Calculated properties

cubic SrTiO3 (Pm-3m) was studied in LDA, where its CBM effective mass equals 0.53 mₑ. Measurements on it find an electron mass of 1.5 mₑ (a cyclotron mass, at a low temperature, by quantum oscillations, on electron-doped single crystals).

Within GGA-PBEsol, polar orthorhombic zirconium oxide ((001)-plane biaxial strain: -1%) (remark: doubtful) is found to have a CBM effective mass of 1.21 mₑ.

triclinic HgZnAg2As2S6 (#1) (lattice fixed to that of Ag2CdHgAs2S6) was studied in GGA-PBEsol, where its CBM effective mass equals 0.52 mₑ.

Within r2SCAN+D3(BJ), InSbCl3I3 (P3) (on the lattice of BiSbCl3I3) (remark: doubtful) is found to have a CBM effective mass of 0.85 mₑ.

Within GGA-PBEsol, monoclinic GeSn3Si2N8 (#5) ((001)-plane biaxial strain: -1.5%) is found to have a CBM effective mass of 0.22 mₑ.

monoclinic Ge3Si3N8 (#5) (sheared by +3% between the [010] and [001] axes) was studied in LDA, where its CBM effective mass equals 0.44 mₑ.

orthorhombic Zr2SrBaO6 (#25) (-3% uniaxial deformation along [100]) was studied in GGA-PBEsol, where its CBM effective mass equals 0.72 mₑ.

monoclinic ZnMgO2 (#12) (lattice fixed to that of MgMnO2) was studied in r2SCAN+rVV10, where its CBM effective mass equals 0.28 mₑ.

KLaSn2O6 (P4/mmm) (+2% biaxial strain in the (110) plane, other dimensions held) was studied in r2SCAN+rVV10, where its CBM effective mass equals 0.22 mₑ.

Within GFN1-xTB (tight binding), 8H-carborundum ((0001)-plane biaxial strain: +0.8%) is found to have a CBM effective mass of 0.55 mₑ. Experiment gives unstrained SiC (phase not stated) an electron mass of 0.6 m_e (mean value).

Within r²SCAN, rhombohedral Al2PAs (#160) is found to have a CBM effective mass of 0.32 mₑ.

hexagonal boron nitride (#187) was studied in rev-vdW-DF2, where its CBM effective mass equals 0.85 mₑ.

Within GGA-PBEsol, cubic AgYCs2Cl6 (#225) (+2% equibiaxial strain in (001), other strain components zero) is found to have a CBM effective mass of 0.38 mₑ.

Within GGA-PBE, orthorhombic silver fluoroborate (#63) is found to have a CBM effective mass of 0.66 mₑ.

hexagonal AlGaIn2O6 (#187) was studied in GGA-PBE, where its CBM effective mass equals 0.24 mₑ.

Within rSCAN, β-zinc pyrovanadate (#12) (-3.6% uniaxial deformation along [100]) is found to have a CBM effective mass of 1.50 mₑ.

A free-standing 2D crystal of PtZrS2Se2 was studied in r²SCAN, where its CBM effective mass equals 0.40 mₑ.

rhombohedral dibismuth tritelluride (#166) (-2.25% equibiaxial strain in (0001), other strain components zero) was studied in PBE+D3(BJ) (remark: doubtful: the gap is so narrow that the bands may be inverted), where its CBM effective mass equals 0.08 mₑ. Measurements on unstrained Bi2Te3 (tetradymite, R-3m) find an electron mass of 0.58 m_e (density-of-states).

tetragonal titanium orthosilicate (#109) (+1.5% equibiaxial strain in (100), other strain components zero) was studied in GGA-PBEsol, where its CBM effective mass equals 1.95 mₑ.

tetragonal baria (#129) (lattice fixed to that of PbO) was studied in r2SCAN+rVV10, where its CBM effective mass equals 0.51 mₑ. In the lab, unstrained BaO (phase not stated) shows an electron mass of 0.59 m_e (600 K, Hall mobility).

GaScAl2O6 (R3) (-0.8% biaxial strain in the (11-20) plane) was studied in GGA-PBE, where its CBM effective mass equals 0.45 mₑ.

Within LDA, orthorhombic SnHf3O8 (#25) is found to have a CBM effective mass of 0.44 mₑ.

Lu2Sc2InGa2N7 (Imm2) was studied in r²SCAN (remark: doubtful), where its CBM effective mass equals 0.38 mₑ.

Within GGA-PBE, monoclinic PbGe2Si3N8 (#6) is found to have a CBM effective mass of 0.45 mₑ.